Crystal	Symmetry	Case	Method	Remark	Result	experiment
CoNi<sub>2</sub>Si<sub>6</sub> (100)	Immm	film 3.8 angstroms in thickness	PBE	doubtful	N(E) within ~0.2 eV of E<sub>F</sub> 0.343 states/eV per atom	-
BaPbZr<sub>2</sub>O<sub>6</sub>	Amm2	neutral oxygen-site vacancy (6-fold site), 30-atom supercell, referenced to the pure elements	SevenNet-0 (machine-learned potential)	-	defect formation energy 5.47 eV	-
Bi3SbSe6	-	neutral Se vacancy (site 1 of 6) in a sheet, 20-atom cell, from the pure elements	MACE-MPA-0 (machine-learned potential)	-	defect formation energy 1.55 eV	-
SnGeO<sub>4</sub>	Pmn2<sub>1</sub>	aluminum atom occupying a germanium lattice site, 1 in every 4 substituted	PET-OMat-S (machine-learned potential)	-	ΔE<sub>sub</sub> -1.87 eV	-
Ti3CN2	P-3m1	(10-10) surface, 10.4 Å film	LDA	-	vacuum work function 3.80 eV	-
Si<sub>3</sub>Ge<sub>5</sub>	P-43m	-	Tersoff (force field)	-	volume 21.6 Å3/atom	-
RuCo<sub>5</sub> (100)	C2/m	film 12.2 angstroms in thickness	r2SCAN	-	N(E) within ~0.2 eV of E<sub>F</sub> 0.794 states/eV per atom; spin polarization near E<sub>F</sub> -37.30 %; highest spin magnetic moment among all atomic sites 1.947 μB	-
Pt2GaSb	Pmn21	(100) surface, 7.6 Å film	PET-OMat-S (machine-learned potential)	-	surface energy 0.85 J/m2	-
cubic BaTiO3	Pm-3m	-	PBE	-	volume 13.0 Å3/atom	volume 13.61 Å³/atom (diffraction)
TaNbW2	P2/m	neutral Ta vacancy, 32-atom cell, from the pure elements	SevenNet-l3i5 (machine-learned potential)	-	defect formation energy 2.65 eV	-
NiSi2	Fm-3m	In substituting for Si, 1 in 16	PET-MAD-S 1.6 (machine-learned potential)	-	ΔE<sub>sub</sub> 0.99 eV	-
RuCuAl4	R-3m	(11-20) surface, 8.2 Å film	PBEsol	-	vacuum work function 4.48 eV	-
Pd	Fm-3m	(111) surface, 18.2 Å film	revPBE	doubtful: it includes the strain energy of another functional's geometry	surface energy 1.13 J/m2	Pd (fcc, Fm-3m): mean surface energy 2.1 J/m²
Cd<sub>2</sub>PCl (11-20)	P3m1	film 8.6 angstroms in thickness	r2SCAN	-	surface energy 0.24 J/m2	-
Ca<sub>2</sub>Mg<sub>2</sub>OF<sub>6</sub>	Pmmn	-	HSE06	doubtful: it includes the strain energy of another functional's geometry	mixing energy relative to Mg<sub>4</sub>OF<sub>6</sub> and Ca<sub>4</sub>OF<sub>6</sub> in the P42/nmc structure 40.89 meV/atom	-
Mg<sub>2</sub>ZnO<sub>3</sub> (10-10)	P-3m1	film 7.7 angstroms in thickness	WC	doubtful: it includes the strain energy of another functional's geometry	surface energy 2.76 J/m2	-
SrAgAs	P6<sub>3</sub>/mmc	neutral arsenic-on-silver antisite defect, 24-atom supercell, referenced to the pure elements	r2SCAN	-	defect formation energy 0.75 eV	-
Zr6CoAl2	P-62m	-	PBE	-	N(E) within ~0.4 eV of E<sub>F</sub> 1.036 states/eV per atom	-
InGaAl2O6	Cm, #8	-	r2SCAN	-	volume 10.8 Å3/atom	-
Sn<sub>2</sub>Ge<sub>2</sub>Se<sub>3</sub>S<sub>5</sub>	-	nanosheet	HSE03	doubtful	ionization potential (IP) 6.59 eV	-
diamond (carbon)	-	(110) slab, 10.1 Å thick hydrogen-passivated film	PBE	-	ionization potential (IP) 3.08 eV	-
rock salt zirconium(III) nitride (001)	Fm-3m	film 9.2 angstroms in thickness	PBEsol	-	vacuum work function 2.28 eV	ZrN (Fm-3m): work function 3.9 eV
AsPTe<sub>3</sub>	C2/m	nanosheet, 1L	r2SCAN	-	ionization potential (IP) 4.61 eV	-
TiMoS<sub>3</sub>Se	P3m1	chlorine atom occupying a sulfur lattice site (site 3 of 3), 1 in every 12 substituted	PET-OMAD-S (machine-learned potential)	doubtful: it includes the strain energy of another functional's geometry	ΔE<sub>sub</sub> -0.88 eV	-
1T-TaS2	P-3m1	sheet, 2 layers	r2SCAN	-	N(E) within ~0.2 eV of E<sub>F</sub> 0.471 states/eV per atom	-
AlBN<sub>2</sub>	Pmc2<sub>1</sub>	silicon atom occupying a boron lattice site, 1 in every 8 substituted	PBEsol	-	length of lattice vector a 2.861 angstrom; b-axis lattice constant 5.048 angstrom; unit cell dimension c 4.591 angstrom; avg. dopant–NN distance (4 neighbors) 1.811 angstrom; volume change per atom 2.765 %	-
TaNb<sub>3</sub>P<sub>3</sub>N	Pm	-	PBEsol	-	heat of formation -0.98 eV atom⁻¹	-
LaPb<sub>3</sub>	P4/mmm	neutral lanthanum-site vacancy, (001)-oriented, in-plane biaxial strain of +1%, supercell size 32 atoms	PBEsol	-	N(E) within ~0.4 eV of E<sub>F</sub> 0.571 states/eV per atom	-
BaMg<sub>4</sub>Y	P-6m2	-	r2SCAN	-	theoretical electronic band gap 0.00 eV	-
brunogeierite (GeFe<sub>2</sub>O<sub>4</sub>)	-	-	PBEsol	-	N(E) within ~0.4 eV of E<sub>F</sub> 0.459 states/eV per atom; spin polarization near E<sub>F</sub> -98.85 %; highest spin magnetic moment among all atomic sites 3.560 μB	ordered moment 3 μB (for Fe, give or take 0.1, in a non-coplanar order with six propagation vectors, by neutron diffraction, on a single crystal)
HfSnSe<sub>4</sub>	P-3m1	vanadium atom occupying a tin lattice site, 1 in every 4 substituted	PBE+D3(BJ)	doubtful	cell spin magnetic moment 0.965 μB	-
Cd<sub>2</sub>MnS<sub>3</sub> (010)	Imm2	film 6.0 angstroms in thickness	PBEsol	-	highest spin magnetic moment among all atomic sites 4.078 μB	-